Computed values

Compound & Space group & System & Theory & Remark & Electron work function [eV] & observed \\
\hline
TiRh & P-6m2 & (11-20) surface, 5.7 Å film & WC & - & 3.99 & - \\
C54 TiSi2 & Fddd & (010) surface, 10.2 Å film & DFT-LDA & - & 4.64 & TiSi2 (Fddd): work function = 4.53 eV (photoemission in ultrahigh vacuum) \\
LaGa2 & Imma & (001) surface, 4.2 Å film & r2SCAN meta-GGA & - & 2.88 & - \\
LiCu$_{3}$(1 0 0) surface & I4/mmm, tetragonal & t$_{film}$ = 5.5 Å & PBEsol+D3(BJ) & - & 4.04 & - \\
Ag2CuSn & Pmn21 & (100) surface, 9.5 Å film & DFT (PBE) & - & 4.45 & - \\
Ag & - & (001)-oriented film, thickness ~10 Å, In replacing the outermost Ag atoms & DFT (PBEsol) & - & 4.24 & - \\
ZrTiSe$_{3}$Te & Pm, monoclinic & nanosheet, 2L & DFT-LDA & doubtful & 5.35 & - \\
SrAg$_{2}$(1 1 0) surface & Imma, orthorhombic & t$_{film}$ = 6.2 Å & DFT (PBE) & - & 3.26 & - \\
alpha-ZrSi & Pnma & (100) surface, 10.4 Å film & optB88-vdW & - & 3.06 & - \\
PtCdSb$_{3}$ & I4mm, tetragonal & nanosheet, 3L & DFT (PBE) & doubtful & 4.35 & - \\
ZrVP(0 0 1) surface & Pnma, orthorhombic & t$_{film}$ = 15.6 Å & DFT (PBEsol) & - & 3.88 & - \\
MgSiTe3 & No. 160 & two-dimensional crystal, 2 ML & DFT-LDA & doubtful & 6.08 & - \\